Simulation summary

| Compound | Symmetry | Case | measured | Method | Remark | Result |
|---|---|---|---|---|---|---|
| Zr-Cd compound ZrCd$_3$ | Pm$\bar{3}$m, cubic | neutral Cd antisite on the Zr site, 32-atom cell | - | r2SCAN+D3(BJ)-ATM | - | DOS within ~0.4 eV of E$_F$ 0.650 states/eV per atom |
| MnCo3PtNi3 | Pmm2 | - | - | DFT (PBEsol) | - | DOS within ~0.4 eV of E$_F$ 1.355 states/eV per atom; near-E$_F$ spin polarization -24.08 %; largest local spin magnetic moment μ$_{spin}$ 2.814 Bohr magnetons |
| zirconium titanium oxide (Zr$_3$TiO$_8$) | I$\bar{4}$2m, tetragonal | - | - | DFT (r2SCAN) | - | a-axis length 5.046 angstrom; lattice parameter c 10.46 angstrom |
| LaAgOSe | P4/nmm, tetragonal | Cd substitutional on Ag, 1 in 8 | - | r2SCAN+SOC | - | theoretical largest energy gap near the Fermi level 1.324 eV; theoretical HOMO-LUMO gap 0.000 eV |
| Mg-Ir-Zn-Ga compound MgIr$_4$Zn$_2$Ga | P4/mmm, tetragonal | Ge substitutional on Ga, 1 in 4 | - | hybrid DFT (HSE06) | - | DOS within ~0.4 eV of E$_F$ 0.257 states/eV per atom |
| Zr-Zn compound Zr$_2$Zn$_3$ | Fdd2, orthorhombic | (100) surface plane, 6.9 Å film | - | hybrid DFT (HSE06) | - | DOS within ~0.2 eV of E$_F$ 0.724 states/eV per atom |
| Zr-Fe-Rh compound Zr$_3$Fe$_2$Rh | P4/mmm, tetragonal | - | - | hybrid DFT (HSE06) | - | DOS within ~0.2 eV of E$_F$ 0.476 states/eV per atom; near-E$_F$ spin polarization -0.37 %; largest local spin magnetic moment μ$_{spin}$ 2.552 Bohr magnetons |
| Ga$_2$Al$_2$P$_3$Sb | Pm, monoclinic | B substitutional on Ga (next to 3 P and 1 Sb), 1 in 8 | - | hybrid DFT (HSE06) | - | theoretical largest energy gap near the Fermi level 1.010 eV; theoretical HOMO-LUMO gap 1.010 eV |
| chromium titanium zirconium nitride (CrTi$_2$ZrN$_4$) | R3m, rhombohedral | (11$\bar{2}$0) surface plane, 6.1 Å film | - | DFT (r2SCAN) | - | specific surface energy 2.6 J/m² |
| sodium metathioborate | R$\bar{3}$c, rhombohedral | Pb substitutional on Na, 16.7% Pb | - | DFT (r2SCAN) | - | theoretical largest energy gap near the Fermi level 2.424 eV; theoretical HOMO-LUMO gap 0.087 eV |
| M-yttrium tantalate | C2/c, monoclinic | - | band gap = 5.0 eV (transmittance) | hybrid DFT (HSE06) | - | theoretical largest energy gap near the Fermi level 5.667 eV; theoretical HOMO-LUMO gap 5.667 eV |
| In2Ga2PSb3 | P3m1 | (11-20) surface, 8.7 Å film | - | r2SCAN+D3(BJ)-ATM | - | conduction band minimum below the vacuum level 3.8 eV |
| Mg2TiSn | P4/mmm | - | - | OFR2 | - | DOS within ~0.4 eV of E$_F$ 0.631 states/eV per atom |
| barium tin sulfide (BaSnS$_3$) | Pnma, orthorhombic | (010) surface plane, 7.9 Å film | - | DFT (r2SCAN) | - | specific surface energy 0.4 J/m² |
| purple plague (AuAl2) | Fm-3m | Mg substituting for Au, 1 in 8 | - | DFT (r2SCAN) | - | a-axis length 6.050 angstrom; average nearest-neighbor distance at the 8-coordinate dopant site 2.751 angstrom; per-atom volume change ΔV/V$_0$ 2.251 % |
| Rh-Cu compound RhCu$_8$ | I4/mmm, tetragonal | (110) surface plane, 10.7 Å film | - | DFT (r2SCAN) | - | average nearest-neighbor distance ⟨d$_{NN}$⟩ 2.496 angstrom; vertical distance between the film's topmost and bottommost nuclei 8.946 angstrom; separation of the closest pair of atoms 2.474 angstrom |
| Ga$_5$N$_2$P$_2$Sb(11$\bar{2}$0) | R3m, rhombohedral | 3.6 Å film | - | DFT (PBEsol) | - | specific surface energy 0.3 J/m² |
| AuBi | - | (001) film, about 12 Å thick | - | SG4 | - | theoretical energy gap 0.0 eV |
| Y-Sc-Pd-Zn compound YSc$_2$Pd$_4$Zn | R$\bar{3}$m, rhombohedral | Lu substitutional on Y, 1 in 4 | - | hybrid DFT (HSE06) | doubtful: it includes the strain energy of another functional's geometry | substitutional energy -0.1 eV |
| hafnium platinum selenide (Hf$_3$PtSe$_8$) | C2/m, monoclinic | isolated sheet, 2 layers | - | r2SCAN+D3(BJ)-ATM | - | theoretical E$_g$ (direct) 0.933 eV |
| Zr4SnPN2 | P-6m2 | - | - | r2SCAN+rVV10 | - | theoretical energy gap 0.0 eV |
| calcium yttrium arsenide (CaY$_2$As$_2$) | P4/mbm, tetragonal | - | - | DFT (PBEsol) | - | lowest q = 0 optical phonon frequency ν$_{opt}$ (minus sign if imaginary) 90.01 cm⁻¹ |
| Au2In6Sn | P-3m1 | neutral Sn vacancy, 36-atom cell | - | HSE12s | - | DOS within ~0.4 eV of E$_F$ 0.349 states/eV per atom |
| Ga$_6$AlPAs$_6$ | R3m, rhombohedral | - | - | hybrid DFT (HSE06) | - | theoretical largest energy gap near the Fermi level 1.618 eV; theoretical HOMO-LUMO gap 1.618 eV |
| 3R-tantalum diselenide | - | - | - | rVV10 | - | DOS within ~0.4 eV of E$_F$ 0.677 states/eV per atom |
| palladium rhodium selenide (PdRhSe$_3$) | R$\bar{3}$, rhombohedral | - | - | hybrid DFT (HSE06) | - | DOS within ~0.2 eV of E$_F$ 0.467 states/eV per atom |
| Cd$_3$Zn$_3$S$_4$Te$_2$ | P3m1, trigonal | neutral Te antisite on the S site (site 2 of 4), 36-atom cell | - | HSE12s | - | theoretical largest energy gap near the Fermi level 1.452 eV; theoretical HOMO-LUMO gap 1.452 eV |
| Y-Ni-Cu compound YNiCu | Pmma, orthorhombic | neutral Ni-site vacancy, 24-atom cell, from the pure elements | - | DFT (r2SCAN) | - | E$_{form}$ 0.9 eV |
| cobalt metagermanate | C2/c, monoclinic | neutral O-site vacancy (site 2 of 3), 40-atom cell, from the pure elements | - | hybrid DFT (HSE06) | - | E$_{form}$ 3.6 eV |
| potassium trifluoroargentate(II) | Pnma, orthorhombic | (100) surface plane, 12.3 Å film | - | r2SCAN-L | - | DOS within ~0.2 eV of E$_F$ 0.251 states/eV per atom |
| W-Pt-Cu compound WPt$_3$Cu$_2$ | P4/mmm, tetragonal | - | - | OFR2 | - | DOS within ~0.4 eV of E$_F$ 0.621 states/eV per atom |
| tantalum vanadium oxide (TaVO$_5$) | Pmc2$_1$, orthorhombic | neutral vanadium antisite on the Ta site, 28-atom cell, from the pure elements | - | DFT (PBEsol) | - | E$_{form}$ 1.6 eV |